Computed values

| formula | space group | case | theory | remark | result | experiment |
|---|---|---|---|---|---|---|
| γ-Si₃N₄ | Fd3̄m, #227 | - | rVV10 | - | lattice constant a 7.828 Å | a = 7.735 Å (cubic spinel (c-Si3N4), 300 K, synchrotron x-ray powder diffraction) |
| WB₄ | P6₃/mmc, #194 | - | AM05 | - | bulk modulus 311 GPa | WB4 (hexagonal hP10, P63/mmc): bulk modulus = 262.5 GPa (single crystal, 295 K, single-crystal X-ray diffraction under pressure to 54 GPa) |
| β-GaS | P63/mmc | on the r2SCAN+rVV10 structure | G0W0@r²SCAN, plus r²SCAN's shift by spin-orbit coupling | - | calculated band gap 2.8 eV | band gap = 2.5 eV |
| SnNb₂C MAX phase | - | - | PBEsol | - | bulk modulus 178 GPa | bulk modulus = 180 GPa (MAX phase) |
| WCl₄ | C2/m, #12 | - | r²SCAN+D3 | - | lattice constant a 11.818 Å; lattice constant b 6.441 Å; lattice constant c 8.123 Å; cell angle β 131.17 degrees | a = 11.782, b = 6.475, c = 8.062 Å (single crystal, single-crystal X-ray diffraction, on the paper's own axes) |
| Nb₃LiO₈ | P2₁/c, #14 | - | HSE06+D3 | - | static permittivity 33 | static permittivity = 34 (ceramic, at microwave frequency) |
| FeK₂Ge₃Se₈ | P2₁, #4 | - | optB86b-vdW | - | volume 28 Å³ per atom | volume = 28.22 Å³/atom (153 K, diffraction) |
| IrNb | P4/mmm, #123 | - | rev-vdW-DF2 | - | energy of formation -0.5 eV per atom | - |
| α-Sm | R-3m | - | vdW-DF-cx | - | lattice constant a 3.581 Å; lattice constant c 25.799 Å | a = 3.629, c = 26.2 Å (rhombohedral) |
| Al₂ZnO₄ spinel | Fd3̄m, #227 | structure from r2SCAN relaxation | HSE06 | - | calculated least direct gap 5.99 eV | - |
| B₄C | Cm, #8 | - | PBE | - | calculated least direct gap 3.11 eV | B4C (icosahedral, R-3m): band gap = 2.0 eV |
| V₃BiPb₃O₁₂ | Cc, #9 | - | PBE | - | energy of formation -2.0 eV per atom | - |
| cubic ZrBaO₃ | - | - | r²SCAN+D3 | - | energy of formation -3.6 eV per atom | formation enthalpy = -3.68 eV/atom (cubic perovskite, powder, 298.15 K, emf third-law analysis combined with binary oxide data) |
| Nb₂K₃AsSe₁₁ | Cc, #9 | - | rVV10 | - | lattice constant a 15.110 Å; lattice constant b 12.981 Å; lattice constant c 9.994 Å; cell angle β 100.69 degrees | - |
| CrB-type YSi | Cmcm | - | revTPSS | - | lattice constant a 4.251 Å; lattice constant b 10.507 Å; lattice constant c 3.821 Å | a = 4.26, b = 10.53, c = 3.83 Å (orthorhombic Cmcm, 300 K, powder XRD, on the paper's own axes) |
| A15 IrV₃ | Pm3̄n, #223 | - | revTPSS | - | lattice constant a 4.739 Å | a = 4.785 Å (Cr3Si type) |
| CdGdCsSe₃ | Cmcm, #63 | - | BEEF-vdW | - | lattice constant a 4.382 Å; lattice constant b 16.402 Å; lattice constant c 11.390 Å | a = 4.278, b = 15.832, c = 11.155 Å (153 K, diffraction, on the paper's own axes) |
| BaMn2Sb2 | I4/mmm | - | LAK | - | spin moment of Mn 4.27 μB | ordered moment = 3.83 μB (tetragonal ThCr2Si2-type, single crystal, for Mn, 6 K, single-crystal neutron diffraction) |
| cubic FeGe | - | - | rev-vdW-DF2 | - | volume 12 Å³ per atom | volume = 12.89 Å³/atom (diffraction) |
| Bi₂Sr₂O₅ | Pnma, #62 | - | optB88-vdW | - | energy of formation -2.2 eV per atom | - |
| pyrite FeS₂ | - | - | revPBE | - | energy of formation -0.4 eV per atom | formation enthalpy = -178.2 kJ/mol, or -0.6156 eV/atom (pyrite, 298.15 K) |
| ZnBaP₂O₇ | P1̄, #2 | - | HSEsol | - | energy of formation -2.6 eV per atom | - |
| CdCl2-type NiI₂ | - | - | vdW-DF-cx | in its own antiferromagnetic order | net moment 0.0 μB per atom | - |
| rutile SnO₂ | - | - | SCAN | - | calculated least direct gap 1.68 eV | band gap = 3.5 eV (approximate) |
| VCl₃ | R3̄, #148 | - | r²SCAN-L | - | energy of formation -1.5 eV per atom | formation enthalpy = -580.8 kJ/mol (298 K, standard value quoted from the CRC Handbook) |
| calcite CaCO₃ | - | structure from r2SCAN relaxation | AFQMC, under hydrostatic pressure | in a supercell of 10 atoms, carried to the infinite crystal by the RPA | bulk modulus 74 GPa | bulk modulus = 73.3 GPa (calcite, single crystal, 298 K, adiabatic) |
| cubic SnCsCl₃ | - | - | optB86b-vdW | - | energy of formation -1.6 eV per atom | - |
| ZnSO4·7H2O | P212121 | - | AM05 | - | elastic constant C33 34.8 GPa; elastic constant C44 11.8 GPa; elastic constant C66 18.3 GPa | - |
| ScCl₃ | R3̄, #148 | - | PBEsol | - | energy of formation -2.2 eV per atom | formation enthalpy = -925.1 kJ/mol (298 K) |
| Heusler AlHfPd₂ | - | - | PBEsol | - | lattice constant a 6.355 Å | a = 6.373 Å (polycrystal, powder X-ray diffraction) |
| LaIr2 | Fd-3m | - | rVV10 | - | energy of formation -0.7 eV per atom | - |
| A15 SnNb₃ | Pm3̄n, #223 | - | r²SCAN0 | - | volume 18 Å³ per atom | volume = 18.42 Å³/atom (diffraction) |